First-principles data

When CuZn2GaSe4 (R3m) (+2% biaxial strain in the (0001) plane, other dimensions held) is calculated with MACE-MPA-0 (machine-learned potential), the E(ε) − E(0) is 6.623 meV atom⁻¹ and the average of the two in-plane principal stresses (tension taken as positive) is 2.138 GPa.
We ran AM05 on Hf<sub>8</sub>C<sub>3</sub>N<sub>3</sub> (C2/m, #12) and found that its average DOS within approximately ±0.4 eV of the Fermi level is 0.439 states/eV per atom.
We ran DFT-PBEsol on ordered Hf<sub>0.5</sub>Zr<sub>0.5</sub>N (Pmmn, #59) and found that its average DOS within approximately ±0.4 eV of the Fermi level is 0.252 states/eV per atom and its ΔE vs. P-6m2 order is -1.033 meV atom⁻¹.
When cubic perovskite lanthanum aluminium oxide (+2% biaxial strain in (001), no Poisson relaxation) is calculated with hybrid DFT (HSE06), the computed E<sub>g</sub> is 4.56 eV. In experiments on unstrained LaAlO3 (perovskite, R-3c), the band gap is 5.6 eV.
We ran HSE06@PBE on ordered Cd<sub>0.5</sub>Zn<sub>0.5</sub>SnO<sub>3</sub> (R3, #146) and found that its computed min. direct gap is 3.011 eV.
When ordered In<sub>0.5</sub>Al<sub>0.5</sub>As<sub>0.5</sub>Sb<sub>0.5</sub> (P3m1, #156) (biaxially strained by +1.5% in the (10-10) plane) is calculated with r2SCAN+D4, the minimum optical phonon frequency ω<sub>min</sub> at the Γ point (imaginary modes negative) is 47.87 1/cm.
We ran DFT-PBEsol on a sheet of InSbTe3 (-1% biaxial strain in its plane) and found that its E(ε) − E(0) is 1.601 meV atom⁻¹ and its average in-plane stress (tensile positive) is -0.798 N/m.
We ran SevenNet-l3i5+D3(BJ) (machine-learned potential) on ordered Mg<sub>0.5</sub>Zn<sub>0.5</sub>S<sub>0.75</sub>Se<sub>0.25</sub> (P3m1, #156) (biaxially strained by -1.6% in the (0001) plane) and found that its E(ε) − E(0) is 3.849 meV atom⁻¹ and its average of the two in-plane principal stresses (tension taken as positive) is -1.808 GPa.
We ran DFT (r2SCAN) on Co<sub>2</sub>AgCu (Cm, #8) and found that its total magnetic moment per atom is 0.90 μB per atom.
When ordered Zr<sub>3</sub>Si<sub>0.5</sub>Ge<sub>0.5</sub>O<sub>8</sub> (C2, #5) is calculated with DFT-PBE, the formation energy is -3.13 eV atom⁻¹.
When Cd<sub>2</sub>OS (P3m1, #156) (biaxially strained by +2.4% in the (0001) plane) is calculated with DFT-PBEsol, the ε<sub>⊥</sub> (normal to the (0001) plane) is -2.498 %.
We ran DFT (LDA) on AlBN<sub>2</sub> (R3m, #160) (biaxially strained by -0.5% in the (0001) plane) and found that its volume is 8.0 Å³/atom.
When PtZnSi (F-43m, #216) (in the unit cell of PtCdSi) is calculated with rVV10, the average DOS within approximately ±0.2 eV of the Fermi level is 0.486 states/eV per atom and the average electron speed at the Fermi level is 8.339 10⁵ m/s.
When MgSb2 (Amm2) is calculated with DFT-PBEsol, the average DOS within approximately ±0.4 eV of the Fermi level is 0.456 states/eV per atom and the total energy with respect to the P21/m structure is 42.20 meV atom⁻¹.
We ran PBE+D3 on cubic KSF (Fm-3m, #225) (-1.6% [001] uniaxial strain) and found that its computed min. direct gap is 7.396 eV. Experiment gives unstrained K2SiF6 (Fm-3m) an optical gap of 9.6 eV (powder, 7.3 K, exciton peak in synchrotron VUV luminescence excitation spectrum).
We ran DFT-PBEsol on TiSi<sub>5</sub>C<sub>6</sub> (P3m1, #156) (-1% [11-20] uniaxial strain) and found that its volume is 10.7 Å³/atom.